compound	symmetry	system	experiment	theory	remark	result
tetragonal GaAl4N5	I4/m, no. 87	under uniaxial strain of +1% in the [001] direction	-	DD-r2SCANH	-	calculated minimum direct band gap 5.854 eV
tetragonal Cd2SnSiAs4	I-4, no. 82	-	-	hybrid DFT (HSE06)	-	calculated minimum direct band gap 0.829 eV
BaSr2Sb2	P-3m1	-	-	PBEsol+SOC	-	calculated minimum direct band gap 1.381 eV
orthorhombic SiS2 (silicon disulfide)	Pna2_1, no. 33	(001) biaxial strain, ε = +1.5%	-	HISS	-	calculated minimum direct band gap 4.936 eV; E(ε) − E(0) 2.143 meV per atom; mean in-plane stress (negative in compression) 1.006 GPa
3R β-CuCNS	R3m	-	CuCNS (rhombohedral beta-CuCNS, R3m): smallest direct gap = 3.84 eV (film, UV-vis absorption)	DFT (LDA)	-	calculated minimum direct band gap 2.373 eV
rhombohedral MgInAlO4	R3m, no. 160	under uniaxial strain of -1% in the [0001] direction	-	r2SCAN50	-	calculated minimum direct band gap 7.948 eV
tetragonal Mg5SeTe4	I-4m2, no. 119	-	-	DFT-PBEsol	-	calculated minimum direct band gap 2.151 eV
monoclinic Ga2AlInAs3Sb	Cm, no. 8	(100) biaxial strain, ε = +2%	-	hybrid DFT (HSE06)	-	calculated minimum direct band gap 0.684 eV
stannite copper zinc germanium selenide	I-42m, no. 121	(001) biaxial strain, ε = +2%	unstrained Cu2ZnGeSe4 (I-4): band gap = 1.38 eV (powder, diffuse reflectance)	TASK	-	calculated minimum direct band gap 0.372 eV
SrLu2S2H4	I4/mmm	+1% uniaxial strain along [100]	-	AM05	doubtful: the gap is so narrow that the bands may be crossed or inverted	calculated minimum direct band gap 1.640 eV
half-Heusler TiPtGe	F-43m, no. 216	at 6 GPa	-	DFT (r2SCAN)	-	calculated minimum direct band gap 2.066 eV
cubic LaCu4In	F-43m, no. 216	under biaxial strain of +2% in the (001) plane, other dimensions fixed	-	r2SCAN+D3(BJ)	doubtful: the gap is so narrow that the bands may be crossed or inverted	calculated minimum direct band gap 0.612 eV
Ag3AlGa2O6	C2/m	-	-	QSGW	-	calculated minimum direct band gap 3.296 eV
trigonal CsRbTeF6	P3, no. 143	(0001) biaxial strain, ε = -0.5%	-	DFT (LDA)	-	calculated minimum direct band gap 4.130 eV
trigonal LuGeTe3	P-31m, no. 162	-	-	LMBJ	-	calculated minimum direct band gap 1.177 eV
ScPb2NbO6	Amm2	-	ScPb2NbO6 (alloy, Pm-3m): band gap = 3.2 eV (optical absorption edge)	CAM-B3LYP	-	calculated minimum direct band gap 6.747 eV